Computed values

We ran PBEsol on Cr₃TiO₆ [R3, No. 146] (-2% [1-100] uniaxial strain) and found that its volume is 9.5 Å³/atom.

We ran MACE-MPA-0 (machine-learned potential) on Cu2CdSnO4 [C2/m] (+0.75% biaxial strain in the (001) plane) and found that its volume is 14.9 Å³/atom.

We ran PBE on Sn₃PbBa₂O₉ [P4/mmm, No. 123] and found that its volume is 14.4 Å³/atom.

When cristobalite-like GeSe₂ [I-42d, No. 122] (-2.4% [100] uniaxial strain) is calculated with PBEsol, the volume is 26.4 Å³/atom.

We ran PBEsol on InHgO₂ [R-3m, No. 166] and found that its volume is 15.8 Å³/atom.

When Zn₃Mn [Cmmm, No. 65] is calculated with PET-OMat-S (machine-learned potential) (remark: not the ground state), the volume is 14.0 Å³/atom. Measurements on Zn3Mn (Pm-3m) find a volume of 14.38 Å³/atom (diffraction).

We ran PBE on Pd and found that its volume is 15.4 Å³/atom. In the lab, it shows a volume of 14.71 Å³/atom (diffraction).

We ran BLYP on PtRhW₆ [P4/mmm, No. 123] and found that its volume is 16.3 Å³/atom.

When Ta₂SrNaO₆ [Cmmm, No. 65] is calculated with PET-OMAD-S (machine-learned potential), the volume is 12.6 Å³/atom.

We ran PBE on GeSi2 [P3m1] and found that its volume is 21.5 Å³/atom.

When Zr₅CN₄ [R-3m, No. 166] is calculated with PET-OMAD-S (machine-learned potential), the volume is 12.0 Å³/atom.

When ZnIr [P6₃/mmc, No. 194] is calculated with PBEsol, the volume is 16.8 Å³/atom.

We ran PBEsol on ordered PbTe₀.₅S₀.₅ [P-4m2, No. 115] and found that its volume is 39.9 Å³/atom.

When ordered InP₀.₇₅As₀.₂₅ [Cm, No. 8] (+1% isotropic strain within the (001) plane) is calculated with GFN1-xTB (tight binding), the volume is 27.2 Å³/atom.

When Au [Fm-3m] (at 8 GPa) is calculated with r2SCAN, the volume is 17.0 Å³/atom. In experiments on Au (Fm-3m) at ambient pressure, the volume is 16.88 Å³/atom (293 K, diffraction).

When Be₂KBO₃F₂ [R32, No. 155] (C2 before optimization) is calculated with SevenNet-0 (machine-learned potential), the volume is 12.3 Å³/atom. As measured, it has a volume of 11.78 Å³/atom (diffraction).

When ordered Sn₀.₁Ge₀.₉ [Imm2, No. 44] (+0.75% [100] uniaxial strain) is calculated with PBEsol, the volume is 24.1 Å³/atom.

When cubic perovskite PbCsI₃ is calculated with PBEsol, the volume is 49.0 Å³/atom. In the lab, PbCsI3 (Pnma) shows a volume of 44.39 Å³/atom (293 K, diffraction).

When Zn₂Hg₃Se₂Te₃ [R3m, No. 160] (+2.4% [11-20] uniaxial strain) is calculated with Stillinger-Weber (force field), the volume is 29.3 Å³/atom.

When ZrTiGe2 [Pmn21] is calculated with vdW-DF-C09, the volume is 17.2 Å³/atom.

We ran PBE on HfGa [P-6m2] and found that its volume is 19.6 Å³/atom. Experimentally, HfGa (Pbcm) has a volume of 18.35 Å³/atom (diffraction).

We ran SevenNet-l3i5 (machine-learned potential) on Ga₂HgS₄ [C2, No. 5] and found that its volume is 23.7 Å³/atom. When Ga2HgS4 (I-4) is measured, the volume is 22.21 Å³/atom (diffraction).

When Pt₂ZrSe₆ [P-3m1, No. 164] is calculated with rev-vdW-DF2, the volume is 22.3 Å³/atom.

When BiTlS₂ [R-3m, No. 166] is calculated with r2SCAN, the volume is 27.3 Å³/atom. As measured, BiTlS2 (R-3m) has a volume of 26.59 Å³/atom (295 K, diffraction).